Simulation summary

Gd3SbO3 (C2/m); r²SCAN; cell volume per atom: 19.3 Å3/atom; vs lab value: volume = 19.30 Å³/atom (293 K, diffraction)
Mn2RhTe6 (C2/m); r2SCAN+rVV10; cell volume per atom: 25.6 Å3/atom